Computed values

Within GGA-PBE, AuCuMn2Sb2 [Cm] (-0.5% uniaxial strain along [001]) is found to have a net magnetic moment μ of 0.00 μB/atom.
AlBi2In [#38] was studied in PW91, where its average volume per atom equals 29.1 A^3/atom.
Within PET-OMat-S+D3(BJ) (machine-learned potential), AlGaP2 [#156] (-2% uniaxial deformation along [11-20]) is found to have a strain energy of 3.460 meV/atom and a uniaxial stress (+ tensile, − compressive) of -2.739 GPa.
Within GGA-PBEsol, AlRe3 [#166] is found to have an electronic density of states near the Fermi level (within about 0.2 eV) of 0.740 states/eV per atom and a ⟨v_F⟩ of 4.670 10⁵ m/s.
Within GGA-PBEsol, Cu3PS3 [R3c] is found to have an E_form of -0.17 eV atom⁻¹.
high-temperature clinoenstatite (magnesium metasilicate) [#15] (+2% uniaxial deformation along [010]) was studied in HSE06@PBE, where its calculated minimum direct band gap equals 6.619 eV. In the lab, unstrained MgSiO3 (enstatite, Pbca) shows a band gap of 8.8 eV (300 K, normal-incidence specular reflectance).
B2FeRh5Sc2 [#127] was studied in GGA-PBE, where its cell length a equals 9.287 Å and its unit cell dimension c equals 3.086 Å. When it is measured, a = 9.268, c = 3.057 Å (diffraction).
Within GGA-PBEsol, NbO6RuSr2 [#87] (-1% biaxial strain parallel to (001)) is found to have a net magnetic moment μ of 0.10 μB/atom.